{"formula": "Cu12Mo3O16(SO4)5", "sg": "Pm", "xc": "r²SCAN+U", "remark": "the magnetic order is undecided", "net magnetization [Bohr magnetons per atom]": 0.0}
{"formula": "Bi2Sb2Po2Te", "sg": "R-3m", "xc": "r²SCAN", "net magnetization [Bohr magnetons per atom]": 0.0}
{"formula": "tetragonal TaCrO₄", "sg": "I4₁md", "xc": "r²SCAN+U", "maximum local magnetic moment [μ_B]": 2.44, "magnetisation μ_0M [T]": 0.00, "energetic preference for ferromagnetism over the lowest-lying alternative ordering [meV per magnetic atom]": -0.7}
{"formula": "cubic Mn₂VTi₃C", "sg": "Fd3̄m", "case": "non-spin-polarized", "xc": "r²SCAN", "density [g cm⁻³]": 5.92, "cohesive energy E_c [eV atom⁻¹]": 4.96, "density of states at the Fermi level [per eV per atom]": 0.852}
{"formula": "trigonal Be₂MnZrB₂(011̄2) surface", "sg": "P3̄m1", "xc": "r²SCAN", "work function φ [eV]": 4.4}
{"formula": "rhombohedral Be₁₇V₂", "sg": "R3̄m", "xc": "r²SCAN", "density [g cm⁻³]": 2.63, "E_compound − E_competing phases [meV per atom]": -6, "cohesive energy E_c [eV atom⁻¹]": 4.03, "density of states at the Fermi level [per eV per atom]": 0.16}
{"formula": "orthorhombic CuBaO₂", "sg": "Cmcm", "xc": "r²SCAN+U", "modulus of elasticity in shear [GPa]": 36, "elastic modulus [GPa]": 95}
{"formula": "Cs4PtAu2", "sg": "Pnma", "xc": "r²SCAN", "cell volume per atom [A^3/atom]": 42}
{"formula": "trigonal BiLiS₂", "sg": "P3̄m1", "xc": "HSE06", "calculated min. direct gap [eV]": 2.12}
{"formula": "tetragonal MnTiSc₃P₅", "sg": "P4/nmm", "xc": "r²SCAN+rVV10", "maximum local magnetic moment [μ_B]": 3.08, "magnetisation μ_0M [T]": 0.00, "magnitude of the spin polarization at the Fermi level [%]": 0.00, "energetic preference for ferromagnetism over the lowest-lying alternative ordering [meV per magnetic atom]": -199}
{"formula": "trigonal HgAsO₃(202̄1) surface", "sg": "P3̄1m", "xc": "r²SCAN+rVV10", "remark": "perhaps lowered by a distortion", "surface formation energy [J m⁻²]": 0.7}
{"formula": "triclinic Sn₂HgFe", "sg": "P1", "xc": "r²SCAN", "density [g cm⁻³]": 7.46, "E_compound − E_competing phases [meV per atom]": 51, "cohesive energy E_c [eV atom⁻¹]": 2.86}
{"formula": "orthorhombic RuWHf", "sg": "Cmmm", "xc": "r²SCAN", "cell volume per atom [A^3/atom]": 17}
{"formula": "monoclinic RhSbTeO₆", "sg": "Cc", "xc": "r²SCAN+rVV10", "cell volume per atom [A^3/atom]": 12}
{"formula": "B20 MnSi", "xc": "r²SCAN", "bulk modulus B [GPa]": 189, "experimental value": "bulk modulus 164 GPa"}
{"formula": "BaNiAlSi2", "sg": "R3m", "xc": "r²SCAN", "cell volume per atom [A^3/atom]": 20}
{"formula": "YCuS2", "sg": "Pnma", "xc": "r²SCAN", "heat of formation [eV atom⁻¹]": -1.6}
{"formula": "monoclinic RhMnBiSe₄", "sg": "P2₁/c", "xc": "r²SCAN+rVV10", "net magnetization [Bohr magnetons per atom]": 0.0}
{"formula": "orthorhombic Al₄CoLa", "sg": "Pmma", "xc": "r²SCAN", "density [g cm⁻³]": 4.68, "E_compound − E_competing phases [meV per atom]": -3, "cohesive energy E_c [eV atom⁻¹]": 4.34, "density of states at the Fermi level [per eV per atom]": 0.20, "experimental value": "density 4.61 g/cm³ (orthorhombic)"}
{"formula": "La2SbO5", "sg": "Immm", "xc": "r²SCAN+rVV10", "density [g cm⁻³]": 6.32, "E_compound − E_competing phases [meV per atom]": 235, "cohesive energy E_c [eV atom⁻¹]": 6.01, "density of states at the Fermi level [per eV per atom]": 0.08}
{"formula": "PtAu2O5", "sg": "P-1", "xc": "r²SCAN", "density [g cm⁻³]": 9.00, "E_compound − E_competing phases [meV per atom]": 69, "cohesive energy E_c [eV atom⁻¹]": 3.60, "density of states at the Fermi level [per eV per atom]": 0.27}
{"formula": "orthorhombic GaCoGe₂", "sg": "Cmcm", "xc": "r²SCAN", "heat of formation [eV atom⁻¹]": 0.1}
{"formula": "monoclinic ScAgS₂", "sg": "C2", "xc": "AFQMC on cohesion (against r²SCAN)", "AFQMC correction to the cohesive energy [eV atom⁻¹]": -0.01}
{"formula": "hexagonal Hf₅Mg₃B₈", "sg": "P6̄m2", "xc": "r²SCAN", "calculated electronic band gap [eV]": 0.0}